* rhombohedral tungsten disulfide, uniaxial [11-20] strain of -0.8%: HSE06@PBE calculated smallest direct gap 2.501 eV; vs lab value: unstrained WS2 (3R, R3m): smallest direct gap = 2.06 eV (77 K, A exciton transition energy, exciton binding not added)
* hexagonal Hf2Ba2P3Cl3 [P-6m2]: PET-OMAD-S (machine-learned potential) formation energy -1.41 eV per atom
* monoclinic Rb2Ge2Br3I3 [Cm], constrained to the Cs2Ge2Br3I3 lattice: LAK hole mass (harmonic mean over directions) 0.048 m_e
* monoclinic ordered Si1.5Ge1.5N4 [Pm], +0.5% isotropic strain within the (001) plane: PBE volume 11.7 Å³ per atom
* LuScO3 [P3m1]: PBEsol formation energy -3.54 eV per atom
* orthorhombic CoFeB2 [Pmc21], -2.4% isotropic strain within the (001) plane: PBEsol volume 7.5 Å³ per atom
* monoclinic Co2SiWO7 [Cm]: PBEsol volume 11.9 Å³ per atom
* hexagonal NbV2N3 [P-6m2]: PET-MAD-S 1.6 (machine-learned potential) volume 9.3 Å³ per atom
* Pt3PdGeSi3 [Pm], +2% uniaxial strain along [010]: r2SCAN longest distance from Pt to its first shell of neighbours 3.023 Å, mean transverse strain -0.678 %
* orthorhombic VTaN2 [Imm2]: PET-OMat-S (machine-learned potential) formation energy -1.21 eV per atom
* B3 magnesium telluride, P = 3 GPa: PBE0@PBE calculated band gap 4.11 eV; vs lab value: MgTe (F-43m) at ambient pressure: band gap = 3.5 eV (quoted in the Experimental column of Table 1)
* tetragonal Ti2CSe2 [I4/mmm]: r2SCAN+rVV10 formation energy -0.83 eV per atom
* cubic ZrLu3S4 [Pm-3m]: PBE volume 19.2 Å³ per atom
* tetragonal SrHfO3 [I4/mcm], -0.75% biaxial strain in the (001) plane: HSEsol calculated smallest direct gap 5.706 eV; vs lab value: SrHfO3 (Pnma): band gap = 6.1 eV (film, spectroscopic ellipsometry)
* trigonal SnHf2O6 [P-3m1]: r2SCAN hole mass (harmonic mean over directions) 0.965 m_e
* W3MoS8 [P-6m2], +2.25% biaxial strain in the (0001) plane, other dimensions held: GFN1-xTB (tight binding) calculated smallest direct gap 0.798 eV; vs lab value: Mo0.25W0.75S2 (alloy, P63/mmc): optical gap = 1.9 eV (1 layer, reflectance contrast at room temperature)